Simulation summary

Within PBEsol, La3GeN3O2 (Fmm2) is found to have a volume of 14 Å³ per atom.

Within LDA, cubic Laves phase Al₂Lu (Fd3̄m) is found to have a density of states within about 0.2 eV of the Fermi level of 0.621 states/eV per atom.

Within PBE, Ta₂ZrC₃ (C2/m) (remark: doubtful: it includes the strain energy of another functional's geometry) is found to have an energy relative to the P21/m order of 1.495 meV/atom.

Within SevenNet-0 (machine-learned potential), HfVO4 (Pmc21) is found to have a shear modulus (Hill average) of 17.65 GPa, a Young's modulus (Hill average) of 48.28 GPa, a Poisson's ratio (Hill average) of 0.367, a longitudinal speed of sound in a polycrystal of 4.419 km/s, a transverse speed of sound in a polycrystal of 2.023 km/s and an elastic Debye temperature of 255.2 K.

beta-copper mercury iodide (+2.4% [110] uniaxial strain) was studied in GFN1-xTB (tight binding), where its mean electron effective mass equals 0.25 electron masses.

Within vdW-DF2, ZnMgSi₂N₄ (Pc) (+2.4% strain along the [010] axis, no transverse cell relaxation) is found to have a hole mass (harmonic mean over directions) of 1.206 m_e.

Within r2SCAN+rVV10, Sn₂TiZrSe₈ (P2/m) (remark: doubtful: it includes the strain energy of another functional's geometry) is found to have a formation energy of -0.9 eV per atom.

As measured, unstrained KZnF3 (Pm-3m) has a volume of 13.29 Å³/atom (diffraction). perovskite potassium trifluorozincate (-1.5% [001] uniaxial strain) was studied in r²SCAN, where its volume equals 13 Å³ per atom.